DFT results

ordered InSb<sub>0.5</sub>As<sub>0.5</sub> (#25) | PBE | a-axis lattice constant 4.526 Å | b lattice parameter 4.526 Å | unit cell dimension c 19.13 Å | crystal density 5.419 g/cc | average nearest-neighbor distance ⟨d<sub>NN</sub>⟩ 2.749 Å
epsilon1-Cu<sub>3</sub>Ge, sheared by +2.4% between the [001] and [100] axes | PBEsol | electronic DOS in a window of about ±0.2 eV centered on the Fermi energy 0.274 states/eV per atom | strain energy per atom 1.249 meV atom⁻¹ | shearing stress 1.304 GPa
SnPbLi<sub>2</sub> (#123) | MACE-MPA-0 (machine-learned potential) (remark: without LO-TO splitting) | highest optical phonon frequency at Γ 271 cm-1
FeAuO<sub>3</sub> (#8) | PBE+U | highest spin moment of any atom 4.230 μ_B
cubic TiSrO<sub>3</sub> | PBEsol | atomic volume 11.8 Å³/atom [lab value: volume = 11.85 Å³/atom (diffraction)]
YAl4BN6 (P3m1) | PET-OMat-S (machine-learned potential) | heat of formation -1.11 eV atom⁻¹
AlGa<sub>2</sub>Ni<sub>4</sub>B<sub>2</sub> (#123) | PBE | a-axis lattice constant 8.285 Å | unit cell dimension c 2.828 Å
SnPb<sub>4</sub>Se<sub>5</sub> (#139), -1.2% isotropic strain within the (001) plane | PBE | strain energy per atom 3.581 meV atom⁻¹ | ⟨σ<sub>∥</sub>⟩ (tension positive) -1.650 GPa
Hg<sub>3</sub>SSe<sub>2</sub> (#119) | PBEsol (remark: without LO-TO splitting) | highest optical phonon frequency at Γ 230 cm-1
ordered HfS<sub>0.5</sub>SeTe<sub>0.5</sub> (#156), sheared by +3.38% between the [11-20] and [0001] axes | r2SCAN+D3(BJ) | average nearest-neighbor distance ⟨d<sub>NN</sub>⟩ 2.658 Å | shortest Hf–neighbor distance in the first coordination shell 2.558 Å | maximum first-shell Hf–neighbour separation r<sub>max</sub> 2.871 Å
Mo<sub>2</sub>WTaSe<sub>8</sub> (#25), sheared by +3.38% between the [100] and [001] axes | LDA (remark: doubtful) | electronic DOS in a window of about ±0.4 eV centered on the Fermi energy 0.271 states/eV per atom
wurtzite InP (#186) | PET-OMat-S (machine-learned potential) | atomic volume 26.4 Å³/atom [lab value: InP (F-43m): volume = 25.03 Å³/atom (diffraction)]
CdZn4O5 (I-4m2) | LAK | orientationally averaged effective hole mass (harmonic average) 0.500 m_0
RhGe (#221) | PBE | electronic DOS in a window of about ±0.2 eV centered on the Fermi energy 1.194 states/eV per atom | average electron speed at the Fermi level 3.351 10⁵ m/s
MgCd2ZnTe4 (Pm), at 3 GPa | PBEsol | atomic volume 30.4 Å³/atom
Zr<sub>3</sub>HfCN<sub>3</sub> (#160), +0.5% uniaxial deformation along [1-100] | PBEsol | atomic volume 12.0 Å³/atom
beta-Ge3N4 (P63/m) | PBE+D3 | computed energy band gap 1.78 eV
MoZrSe<sub>4</sub>, ultrathin sheet, uniaxially strained in-plane by +1%, normal to a shortest lattice vector | PBE (remark: doubtful: the cell may not be fully relaxed) | electronic DOS in a window of about ±0.2 eV centered on the Fermi energy 0.551 states/eV per atom
WMo2S6, sheet, +2.4% biaxial strain in its plane | PBE | E<sub>vac</sub> − E<sub>CBM</sub> 4.62 eV
SnF<sub>4</sub> (#139), -0.8% isotropic strain within the (001) plane | SCAN | orientationally averaged effective hole mass (harmonic average) 3.006 m_0
KLiTa2O6 (R32) | HSE06@PBE | computed energy band gap 4.36 eV
NbSi (Cmmm) | TPSS | atomic volume 15.8 Å³/atom
AlBiSc<sub>2</sub>O<sub>6</sub> (#146) | SevenNet-0 (machine-learned potential) | heat of formation -2.80 eV atom⁻¹
MgP<sub>2</sub>SnS<sub>6</sub>, ultrathin sheet, +1.6% in-plane biaxial strain | r²SCAN | E<sub>vac</sub> − E<sub>CBM</sub> 3.81 eV